Compound	Space group	Case	Method	Remark	Result	measured
gamma-trigermanium tetranitride	-	rhenium-for-germanium substitution (Re$_{\mathrm{Ge}}$) (6-fold site), 1 out of 12	r2SCAN	doubtful: differences from other cells or methods may come from unequal k-meshes, smearings or other settings	largest local spin magnetic moment μ$_{spin}$ 1.684 Bohr magnetons	-
Al$_2$Co$_3$Cu	P4/mmm	-	LDA	-	DOS within ~0.4 eV of E$_F$ 1.002 states/eV per atom; spin polarization ratio near the Fermi energy -21.06 %; largest local spin magnetic moment μ$_{spin}$ 0.361 Bohr magnetons	-
Heusler AlNi$_2$V(110) surface	-	8.1 Å slab	LDA	doubtful: it includes the strain energy of another functional's geometry	surface energy per unit area 2.3 J/m2	-
HfPd2Cu	I4/mmm	(100) surface, 3.9 Å film	r2SCAN	-	WF 4.3 eV	-
Mg4Pd3In	P4/mmm	Sn substituting for Mg, 1 in 16	rVV10	-	DOS within ~0.4 eV of E$_F$ 0.339 states/eV per atom	-
Sc$_4$SiTe$_3$	I4/mmm	-	MACE-MPA-0 (machine-learned potential)	-	single-crystal elastic constant C44 28.11 GPa; ν$_{VRH}$ 0.241; longitudinal sound speed in the polycrystalline material 4.786 km s⁻¹; v$_t$ (polycrystal) 2.794 km s⁻¹; Debye temperature derived from elastic moduli 317.8 K	-
PtCa$_3$Sr	Pm$\bar{3}$m	neutral strontium vacancy defect (v$_{\mathrm{Sr}}$), supercell size: 40 atoms	PBEsol	-	DOS within ~0.4 eV of E$_F$ 0.687 states/eV per atom	-
GaAg$_2$Ba$_4$	R$\bar{3}$m	neutral barium vacancy defect (v$_{\mathrm{Ba}}$) (13-fold site), supercell size: 28 atoms	PBEsol	-	DOS within ~0.4 eV of E$_F$ 0.845 states/eV per atom	-
InCrHf$_2$(110) surface	P4/mmm	9.2 Å slab	HSE06	-	DOS within ~0.2 eV of E$_F$ 0.950 states/eV per atom	-
Co2AgCu	R3m	-	HSE06	-	computed band gap 0.0 eV	-
BaSr3La4N4Se4	P1	-	r2SCAN	-	calculated density 4.944 g cm⁻³; average distance from each atom to its closest neighbor 2.604 Å; a 6.303 Å; b lattice parameter 6.522 Å; c-axis length 10.85 Å; mean nearest-neighbor distance d$_{NN}$(Ba) 2.838 Å	-
MoTaS$_4$	P$\bar{6}$m2	iodine-for-sulfur substitution (I$_{\mathrm{S}}$) (next to 3 Mo), 1 out of 16	r2SCAN+D3(BJ)	-	substitution energy E$_{sub}$ 1.3 eV	-
SnGaCu$_2$La	P4/nmm	neutral antisite gallium on the tin sublattice (Ga$_{\mathrm{Sn}}$), supercell size: 30 atoms	r2SCAN	-	average outward displacement of the defect's nearest neighbors -0.200 Å; largest displacement magnitude among host-lattice atoms 0.258 Å	-
WNb$_3$SeTe$_7$	Cm	tantalum-for-niobium substitution (Ta$_{\mathrm{Nb}}$) (site 2 of 3), 1 out of 9	r2SCAN+rVV10	-	DOS within ~0.4 eV of E$_F$ 0.595 states/eV per atom	-
Al$_4$CaSr$_3$O$_{10}$	P1	-	PBEsol	doubtful: the cell and its end members may not have kept one structure	mixing energy relative to Ca$_2$Al$_2$O$_5$ and Sr$_2$Al$_2$O$_5$ in the Ima2 structure 3.143 meV atom⁻¹	-
GaPd$_2$Mg	P4/mmm	lithium-for-gallium substitution (Li$_{\mathrm{Ga}}$), 1 out of 8	HSE06	doubtful: it relaxed to a cell whose proportions differ from the given one's by over 8%	DOS within ~0.4 eV of E$_F$ 0.316 states/eV per atom	-
Hf5TaRu6	Immm	-	PBEsol	-	DOS within ~0.4 eV of E$_F$ 0.485 states/eV per atom; Voigt–Reuss–Hill shear modulus 98.46 GPa; Hill Young's modulus E$_H$ 257.4 GPa; ν$_{VRH}$ 0.307; longitudinal sound speed in the polycrystalline material 4.981 km s⁻¹; v$_t$ (polycrystal) 2.629 km s⁻¹	-
SnGe$_3$Te$_4$	Cmc2$_1$	-	rev-vdW-DF2	-	formation energy from the elements -0.1 eV/atom	-
NiMoNb$_2$Ti$_2$	P4mm	-	PET-OMat-S (machine-learned potential)	-	mixing energy relative to Ti$_4$MoNi and Nb$_4$MoNi in the P4/mmm structure -20.04 meV atom⁻¹	-
Zn$_2$MgS$_2$Se	Cm	-	r2SCAN	-	a 13.04 Å; b lattice parameter 3.939 Å; c-axis length 5.586 Å	-
InPdBa(010) surface	C2/m	9.5 Å slab	MS1	doubtful: it includes the strain energy of another functional's geometry	surface energy per unit area 0.8 J/m2	-
Pt$_4$HfSe$_{10}$	P$\bar{3}$m1	neutral hydrogen at an interstitial site (H$_{\mathrm{i}}$), supercell size: 45 atoms	rVV10	-	DOS within ~0.4 eV of E$_F$ 0.248 states/eV per atom	-
Pb$_7$S$_3$Se$_4$	C2/m	phosphorus-for-sulfur substitution (P$_{\mathrm{S}}$) (site 1 of 2), 1 out of 9	HSE06	-	computed max. energy gap near E$_F$ 0.559 eV; computed energy gap between occupied and unoccupied states 0.000 eV	-
BaZrO3	I4/mcm	Y substituting for Ba, 1 in 8	HSE06	-	computed max. energy gap near E$_F$ 4.849 eV; computed energy gap between occupied and unoccupied states 0.000 eV	undoped BaZrO3 (Pm-3m): band gap = 5.1 eV (powder, UV-vis diffuse reflectance)
Hf2V2C3N	C2/m	-	r2SCAN	-	volume per atom 11 Å3/atom	-
ZrAl$_2$PbO$_6$(10$\bar{1}$0) surface	P$\bar{3}$m1	6.0 Å slab	PBEsol	-	E$_{vac}$ − E$_{CBM}$ 3.2 eV	-
hexagonal barium nickelate	No. 186	Ni-site vanadium, site fraction 1/6	PBEsol	-	net spin magnetization integrated over the cell 1 Bohr magnetons; largest local spin magnetic moment μ$_{spin}$ 0.577 Bohr magnetons	-
hafnium trisulphide (HfS$_3$)	P2$_1$/m	ruthenium-for-sulfur substitution (Ru$_{\mathrm{S}}$) (site 2 of 3), x_Ru = 8.33%	r2SCAN+rVV10	-	net spin magnetization integrated over the cell 2 Bohr magnetons; largest local spin magnetic moment μ$_{spin}$ 1.218 Bohr magnetons	-
double perovskite La$_2$LiSbO$_6$(010) surface	-	5.7 Å slab	r2SCAN	-	computed band gap 2.8 eV	-
AgCoTi$_4$(110) surface	P4/mmm	8.3 Å slab	MACE-MPA-0 (machine-learned potential)	-	surface energy per unit area 1.7 J/m2	-
Y3RuGa3Ge2	P-62m	-	PBEsol	-	B$_0$ 99 GPa	-
Hg$_3$Cd$_2$STe$_4$	Cm	neutral antisite cadmium on the mercury sublattice (Cd$_{\mathrm{Hg}}$) (site 2 of 3), 30-atom supercell, elemental reference states	SCAN+rVV10	doubtful: it includes the strain energy of another functional's geometry	defect formation energy -0.6 eV	-